Simulation summary

| compound | symmetry | observed | functional | remark | formation energy [eV atom⁻¹] |
|---|---|---|---|---|---|
| D0a NbNi₃ | - | formation enthalpy = -130 kJ/mol (give or take 0.049, by calorimetry) | r2SCAN meta-GGA | - | -0.29 |
| CdZnGe₂O₆ | R3 | - | r2SCAN meta-GGA | - | -1.68 |
| CoBi₂Se₄ | R3̄m | - | PET-OMat-S (machine-learned potential) | doubtful: it includes the strain energy of another functional's geometry | -0.20 |
| InGaSSe | R3m | - | SevenNet-0+D3(BJ) (machine-learned potential) | - | -0.56 |
| Cs₂CrS₂ | Ibam | - | PET-OMat-S (machine-learned potential) | - | -0.86 |
| rutile (titania) | - | formation enthalpy = -218 kcal/mol (rutile, 298 K) | AM05 | doubtful: it includes the strain energy of another functional's geometry | -3.10 |
| NaLiCl₂ | R3̄m | - | DFT (PBEsol) | - | -1.85 |
| Mg2CdZnTe2O2 | Pm | - | DFT (PBEsol) | - | -1.17 |